Computed values

Al5BN3P3 [Cm], at 3 GPa | LAK | calculated E_g^dir 0.957 eV
ScAl3O6 [R3] | revPBE | calculated VBM–CBM gap 5.23 eV
AuBiS2 [P3m1] | LDA (remark: doubtful: it includes the strain energy of another functional's geometry) | formation energy per atom 0.02 eV atom⁻¹
sodium tetrachloroindate (NaInCl4) [R-3m] | HSE06@PBE | calculated E_g^dir 3.642 eV
Bi2FeInO6 [R3] | r2SCAN (remark: doubtful: it includes the strain energy of another functional's geometry) | formation energy per atom -1.52 eV atom⁻¹
Ag2CuSn [Pmn21], at 8 GPa | PBEsol | lattice parameter a 4.529 Å | cell parameter along the b axis 4.885 Å | lattice parameter c 5.700 Å | ρ_calc 10.48 g/cc | average nearest-neighbor distance 2.756 Å | shortest Cu–neighbor distance in the first coordination shell 2.773 Å
SrCaZr2O6 [Imm2], at 20 GPa | LDA | lattice parameter a 5.505 Å | cell parameter along the b axis 7.700 Å | lattice parameter c 5.583 Å | ρ_calc 5.699 g/cc | average nearest-neighbor distance 2.065 Å | shortest O–neighbor distance in the first coordination shell 2.013 Å
LiZn3B [P6/mmm], at 9 GPa | PBE (remark: doubtful) | DOS near E_F (about ±0.2 eV) 0.228 states/eV per atom
lead indium tantalate (Pb2InTaO6) [I4/m] | MACE-MPA-0 (machine-learned potential) | formation energy per atom -2.01 eV atom⁻¹
Hf3Ti3C4 [P3m1] | PBEsol | atomic volume 13.6 A^3/atom
InLiS [P4/mmm] | PBEsol | calculated VBM–CBM gap 0.00 eV
HfTlAlBi2 [P-4m2] | PBEsol | formation energy per atom 0.15 eV atom⁻¹
Al7PAs6 [R3m] | PBE | formation energy per atom -0.51 eV atom⁻¹
K2TaBiO6 [P4/mmm], on the lattice of K2TaNbO6 | PBEsol | DOS near E_F (about ±0.2 eV) 0.122 states/eV per atom
TiGeSi2N4O2 [P1], -1.2% uniaxial strain along [010] | PBEsol | calculated VBM–CBM gap 2.63 eV
MgZnIn4O8 [F-43m] | PBE0@PBE | calculated VBM–CBM gap 3.65 eV
HoIr2Sn2 [I4/mmm] | MACE-MPA-0 (machine-learned potential) | second-order elastic constant C44 37.90 GPa
3C-SiC [F-43m] | GFN1-xTB (tight binding) | atomic volume 11.3 A^3/atom [lab value: volume = 10.35 Å³/atom (diffraction)]
Fe2PtPd [Pmmm] | r2SCAN+rVV10 | DOS near E_F (about ±0.2 eV) 0.592 states/eV per atom | average Fermi velocity 4.941 10⁵ m/s | spin polarization near the Fermi level -53.06 % | maximum atom-resolved spin moment 3.192 Bohr magnetons
MgZn3S4 [Pm], Pm order with 42% unlike pairs | PBEsol | total energy with respect to the Pmn21-ordered phase 3.697 meV/atom
Li6NBr3 [C2/m] | PBE+D3(BJ) (remark: doubtful: it includes the strain energy of another functional's geometry) | energy relative to the I4/m phase 16.44 meV/atom
ZnSnO3 [Ibam] | mBJ (remark: doubtful) | hole eff. mass (directional harmonic avg.) 3.944 m_0
ZrTaNb2N4 [Pmm2] | SevenNet-l3i5 (machine-learned potential) (remark: without LO-TO splitting) | highest-frequency Γ mode without LO–TO splitting 790 cm-1
TiTa5Ru6 [P2/m], -1% biaxial strain in the (010) plane | PBE | DOS near E_F (about ±0.4 eV) 0.622 states/eV per atom | strain energy per atom 3.859 meV/atom | average of the two in-plane principal stresses (tension taken as positive) -3.953 GPa